Simulation summary

In experiments on unstrained BaF2 (Fm-3m), the smallest direct gap is 11.0 eV (far-UV reflectance). LDA predicts that cubic BaF2 [Fm-3m, No. 225] (-3% equibiaxial strain in (110), other strain components zero) has a computed smallest valence-to-conduction band gap at the same k-point of 6.613 eV.

As measured, Si3N4 (Fd-3m) has a band gap of 5.05 eV. PBE0@PBE gives cubic Si3N4 a computed smallest valence-to-conduction band gap at the same k-point of 5.378 eV.

HSE03 predicts that monoclinic Y2HfTiO7 [Cm, No. 8] (under biaxial strain of -3% in the (010) plane) has a computed smallest valence-to-conduction band gap at the same k-point of 5.645 eV.

HSE06 predicts that trigonal ZrPCl [P3m1, No. 156] (+2.4% equibiaxial strain in (0001), other strain components zero) has a computed smallest valence-to-conduction band gap at the same k-point of 2.663 eV.

PBE0@PBE predicts that a two-dimensional crystal of InS has a computed smallest valence-to-conduction band gap at the same k-point of 3.767 eV.

HSE06@PBE predicts that a two-dimensional crystal of SnGeSb4Te8 has a computed smallest valence-to-conduction band gap at the same k-point of 0.673 eV.

GLLB-SC predicts that hexagonal Al2SeS [P-6m2, No. 187] has a computed smallest valence-to-conduction band gap at the same k-point of 3.401 eV.

B3PW91 predicts that monoclinic PbSiCl6 [C2, No. 5] has a computed smallest valence-to-conduction band gap at the same k-point of 5.125 eV.

Experiment gives HfSe2 (P-3m1) a smallest direct gap of 2.02 eV (1T, reflectivity). PBEsol gives 1T-HfSe2 [P-3m1] a computed smallest valence-to-conduction band gap at the same k-point of 1.298 eV.

In the lab, unstrained BeSe (zincblende, F-43m) shows a smallest direct gap of 5.5 eV (direct gap at zone centre). HSE06@PBE predicts that B3 BeSe (under uniaxial strain of -1% in the [110] direction) has a computed smallest valence-to-conduction band gap at the same k-point of 5.420 eV.

Experimentally, Cd0.5Zn0.5S0.5Se0.5 (wurtzite, P63mc) has a band gap of 2.45 eV (film, 300 K, optical transmission). PBE0 gives rhombohedral CdZnSSe [R3m, No. 160] a computed smallest valence-to-conduction band gap at the same k-point of 2.452 eV.

revPBE gives tetragonal Li6O2ClBr [P4/mmm, No. 123] a computed smallest valence-to-conduction band gap at the same k-point of 4.750 eV.

Experiment gives ScNbO4 (monoclinic wolframite-type, P2/c) a band gap of 4.8 eV (powder, UV-vis diffuse reflectance). HSE06 gives orthorhombic ScNbO4 [Cmmm, No. 65] a computed smallest valence-to-conduction band gap at the same k-point of 3.575 eV.

LDA predicts that tetragonal Cs3MgBr5 [I4/mcm, No. 140] has a computed smallest valence-to-conduction band gap at the same k-point of 3.739 eV.

r2SCAN predicts that ZnSiS3 [Cc] has a computed smallest valence-to-conduction band gap at the same k-point of 2.942 eV.

HSE06@PBE gives PbIn2O4 [Ama2] a computed smallest valence-to-conduction band gap at the same k-point of 3.578 eV.

GW (G0W0 from PBE) gives trigonal CaMg2As2 [P-3m1, No. 164] a computed smallest valence-to-conduction band gap at the same k-point of 2.331 eV.

HSE06 gives Ca2TiZrO6 [P4/mmm] (at 8 GPa) a computed smallest valence-to-conduction band gap at the same k-point of 4.134 eV.

AM05 gives AlNbO4 [P-4m2] a computed smallest valence-to-conduction band gap at the same k-point of 2.225 eV.

r2SCAN predicts that monoclinic CaCH2S3Cl [C2/m, No. 12] has a computed smallest valence-to-conduction band gap at the same k-point of 0.644 eV.

In experiments on YNbO4 (C2/c), the optical gap is 4.1 eV (absorbance spectrum). PBE0@PBE predicts that tetragonal YNbO4 [P-4m2, No. 115] has a computed smallest valence-to-conduction band gap at the same k-point of 4.800 eV.

HSEsol gives a two-dimensional crystal of Sc2Se2Te (in-plane strain: +1.2%, biaxial) a computed smallest valence-to-conduction band gap at the same k-point of 2.341 eV.

In the lab, unstrained HgTe (zincblende, F-43m) shows a band gap of 0.0 eV (298 K, zero-gap, direct). r2SCAN predicts that cinnabar HgTe (uniaxial [1-100] strain of -2.25%, laterally clamped) has a computed smallest valence-to-conduction band gap at the same k-point of 0.764 eV.

Experiment gives unstrained RbCl (rocksalt, Fm-3m) a band gap of 8.2 eV (80 K, direct, Γ15(3/2)-Γ1 interband threshold, optical absorption). HSE06@PBE gives B2 RbCl (under biaxial strain of +1% in the (110) plane) a computed smallest valence-to-conduction band gap at the same k-point of 6.451 eV.

Measurements on unstrained HfO2 (phase not stated) find a smallest direct gap of 5.9 eV. WC gives o-HfO2 [Pca21, No. 29] (under uniaxial strain of +2% in the [100] direction) a computed smallest valence-to-conduction band gap at the same k-point of 4.613 eV.

Experiment gives Cs2SnBrI5 (alloy, Fm-3m) an optical gap of 1.38 eV (film, UV-vis-NIR absorption edge). PBE+D3 gives Cs2SnBrI5 [I4mm] (+1.2% biaxial strain in the (001) plane) (remark: doubtful: the gap is so narrow that the bands may be crossed or inverted) a computed smallest valence-to-conduction band gap at the same k-point of 0.053 eV.

HSE06@PBE gives tetragonal HfZr3S8 [I-42m, No. 121] (external pressure of 1 GPa) a computed smallest valence-to-conduction band gap at the same k-point of 2.163 eV.

r2SCAN predicts that HfSSe [P3m1] (+1% biaxial strain in the (0001) plane, other dimensions held) has a computed smallest valence-to-conduction band gap at the same k-point of 1.911 eV.

HSE06@PBE predicts that tetragonal Rb2PdCl4 [P4/mmm, No. 123] has a computed smallest valence-to-conduction band gap at the same k-point of 3.226 eV.

HSE06 gives tetragonal SrCrO4 [I41/amd, No. 141] (at the lattice parameters of CaCrO4) a computed smallest valence-to-conduction band gap at the same k-point of 3.755 eV.

r2SCAN gives trigonal Cs2TiF6 [P-3m1, No. 164] (under uniaxial strain of +1.2% in the [1-100] direction) a computed smallest valence-to-conduction band gap at the same k-point of 5.505 eV.

PBEsol+D3(BJ) gives monoclinic Cd6S3Se2Te [Cm, No. 8] (under uniaxial strain of -1% in the [100] direction) a computed smallest valence-to-conduction band gap at the same k-point of 0.403 eV.